DFT results

According to DFT (r2SCAN), In2ZnSr2 (space group C2/m) has a worst-axis ρ_0λ of 33.6 ×10⁻¹⁶ Ω m².
According to r²SCAN+rVV10, Bi6PtBa2 (space group P-3m1) has a Ba 5d partial density of states at the Fermi level per eV per Ba atom of 0.58, a Pt 5d partial density of states at the Fermi level per eV per Pt atom of 0.41, a Bi 6s partial density of states at the Fermi level per eV per Bi atom of 0.058 and a Bi 6p partial density of states at the Fermi level per eV per Bi atom of 0.66.
At the DFT (r2SCAN) level, Zn4Ag3Cu (space group P4/mmm) shows an optical reflectivity R at 450 nm of 56 %, an optical reflectivity R at 550 nm of 64 %, an optical reflectivity R at 633 nm of 79 % and an optical reflectivity R at 650 nm of 84 %.
At the DFT (r2SCAN) level, TiRu2Ge (space group Fm-3m) shows a bulk-to-shear modulus ratio of 1.88, a longitudinal elastic wave velocity (v_l) of 6.63 km/s, a v_t of 3.70 km/s, an average sound velocity of 4.12 km/s, a Debye characteristic temperature of 512 K and a minimal lattice thermal conductivity (k_min) of 1.4 W/m-K. Experiment gives TiRu2Ge (Fm-3m) a Debye temperature of 487 K (polycrystal, calorimetric, low-temperature heat capacity).